DFT results

We ran HSE06+D3 on a sheet of Sn4GeSe10 (space group C2/m) (1 layer) and found that its mean distance to the nearest neighbour is 2.645 Å, its height between the outermost atoms is 3.236 Å, its lattice constant a is 3.769 Å and its lattice constant b is 32.60 Å.
We ran LDA on a nanosheet of V₂MgO₂F₈ (space group C2/m, monoclinic) (1L) and found that its ionization energy is 9.96 eV.
We ran r²SCAN+SOC on the (112̄0) magnesium zirconate surface (space group R3̄, rhombohedral) (5.3 Å thin film) and found that its electron affinity is 2.35 eV.
When the (001) InSeO₃F surface (space group P1̄, triclinic) (6.5 Å thin film) is calculated with vdW-DF3-opt1 (remark: doubtful: it includes the strain energy of another functional's geometry), the surface energy is 0.41 J/m².
When Mg3SnSe4 (space group I-42m) is calculated with SCAN+rVV10, the formation energy is -1.05 eV per atom.
When a neutral vacant Ti site (site 3 of 3) in Ti₅In₆ intermetallic (space group Immm, orthorhombic) (33-atom cell, Ti-rich growth conditions) is calculated with r²SCAN, the formation energy is 1.50 eV.
When Rh₄Co intermetallic (space group I4/m, tetragonal) is calculated with GGA-PBEsol, the volume is 13.0 Å³ per atom.
We ran MS-B86bl on TiMo3Te8 (space group Pmm2) and found that its density of states within about 0.4 eV of the Fermi level is 0.449 states/eV per atom.
When the (100) surface plane of U₂Rh₂In intermetallic (space group P4/mbm, tetragonal) (3.8 Å thin film) is calculated with GGA-PBEsol, the computed band gap is 0.00 eV. When bulk U2Rh2In (P4/mbm) is measured, the band gap is 0 eV (a metal, no gap).
When a nanosheet of magnesium bismuth fluoride (MgBi₂F₁₂) (space group P1̄, triclinic) (1L) is calculated with PET-MAD-S 1.6+D3(BJ) (machine-learned potential), the cleavage energy is 0.32 J/m².
We ran r²SCAN on Re on the In site in rocksalt indium monoselenide (space group Fm3̄m, cubic) (1 in every 16 substituted) and found that its lattice constant a is 5.849 Å, its mean distance from the doped site to its 6 nearest neighbours is 2.537 Å and its change in volume per atom is -0.809 %.
We ran r²SCAN on a neutral S-on-Pd antisite in palladium bismuth sulfide (Pd₃Bi₂S₂) (space group I2₁3, cubic) (28-atom simulation cell, with respect to the elemental phases) and found that its formation energy is 1.91 eV.
When the (001) surface plane of WRu₂ intermetallic (space group I4₁/amd, tetragonal) (17.6 Å thin film) is calculated with HSE, the computed band gap is 0.00 eV.
We ran optB86b-vdW on hafnium titanium chromium silicide (HfTi₃Cr₂Si₄) (space group Amm2, orthorhombic) (remark: doubtful: it includes the strain energy of another functional's geometry) and found that its formation energy is -0.60 eV per atom.
When Ca3Ag2Zn7 (space group R-3m) is calculated with r²SCAN, the lattice constant a is 5.462 Å, the lattice constant c is 26.40 Å, the density is 5.798 g/cm³, the mean distance to the nearest neighbour is 2.814 Å and the shortest distance between two atoms is 2.700 Å.
We ran LDA on InAl3N3As (space group Pm) and found that its density of states within about 0.4 eV of the Fermi level is 0.056 states/eV per atom.
When Hf2Cu2Ga (space group P4/mbm) is calculated with HSE, the density of states within about 0.2 eV of the Fermi level is 0.402 states/eV per atom.
When CrBa₂O₃F (space group P4/nmm, tetragonal) is calculated with PET-OMat-S (machine-learned potential), the shear modulus (Hill average) is 37.89 GPa, the Young's modulus (Hill average) is 98.90 GPa, the elastic constant C11 is 175.6 GPa, the elastic constant C12 is 60.80 GPa, the elastic constant C13 is 50.19 GPa and the elastic constant C33 is 110.1 GPa.
When a (010)-cut slab of magnesium palladium phosphide (MgPd₃P) (about 8 Å thick, orientation given in the ordered crystal's axes, with lithium in place of the outermost magnesium) is calculated with GGA-PBEsol, the mean distance to the nearest neighbour is 2.362 Å, the height between the outermost atoms is 6.066 Å and the distance from a replaced site to the nearest atom of the rest of the film is 2.730 Å.
We ran HISS on the (010) surface of Hf3Rh2CuGaAl2 (space group Amm2) (12.4 Å film) and found that its density of states within about 0.2 eV of the Fermi level is 0.357 states/eV per atom.
When the (100) AlBP₂ surface (space group Pmn2₁, orthorhombic) (12.1 Å thin film) is calculated with HISS, the computed smallest direct gap is 2.796 eV.
When the (100) Cu₂SiSe₃ surface (space group Imm2, orthorhombic) (11.7 Å thin film) is calculated with HISS, the computed band gap is 1.25 eV.
We ran GGA-PBEsol on Li on the Fe site (site 2 of 4) in iron germanide (Fe₁₃Ge₃) (space group Pm3̄m, cubic) (1 in every 26 substituted) and found that its density of states within about 0.4 eV of the Fermi level is 0.961 states/eV per atom, its spin polarisation near the Fermi level is -6.71 %, its net spin moment of the cell is 47.44 μB and its largest spin moment on one atom is 2.449 μB.
We ran BLYP on a neutral Ti-on-Mn antisite in TiMnCo₄ intermetallic (space group F4̄3m, cubic) (periodic cell with 24 atoms) (remark: doubtful) and found that its density of states within about 0.4 eV of the Fermi level is 1.247 states/eV per atom, its spin polarisation near the Fermi level is -34.30 %, its net spin moment of the cell is 23.97 μB and its largest spin moment on one atom is 3.259 μB.
When a neutral vacant Te site (site 3 of 3) in a sheet of tantalum telluride (Ta₂Te₃) (30-atom cell, Ta-rich growth conditions) is calculated with MS-PBEl (remark: doubtful: it includes the strain energy of another functional's geometry), the formation energy is 2.30 eV.
We ran BLYP on Ti₆CuRhPt₄ intermetallic (space group I4/mmm, tetragonal) (remark: doubtful: it includes the strain energy of another functional's geometry) and found that its formation energy is -0.72 eV per atom.
When MnFeCo20Ni2 (space group Amm2) is calculated with HSEsol, the computed band gap is 0.00 eV.
When Pb on the Si site in low cristobalite (silica) (1 in every 8 substituted) is calculated with PBE0 (remark: doubtful), the computed widest gap near the Fermi level is 5.093 eV. In the lab, undoped SiO2 (amorphous, fused silica) shows a band gap of 8.9 eV.
We ran r²SCAN+SOC on the (100) surface of LaPtPdGa2 (space group P4/nmm) (8.6 Å film) and found that its density of states within about 0.2 eV of the Fermi level is 0.626 states/eV per atom.
We ran MS0 on Se on the N site in zirconium indium nitride (Zr₂InN) (space group P6₃/mmc, hexagonal) (1 in every 8 substituted) (remark: doubtful: it includes the strain energy of another functional's geometry) and found that its substitution energy is 3.28 eV.
We ran HISS on the (100) BiMnS₂Br surface (space group C2/m, monoclinic) (6.2 Å thin film) (remark: not the ground state) and found that its ionization energy is 5.39 eV.
When Se substituting for S (site 1 of 2) in Sc4SiS3 (space group I4/mmm) (1 in 12) is calculated with HSE, the density of states within about 0.4 eV of the Fermi level is 0.298 states/eV per atom.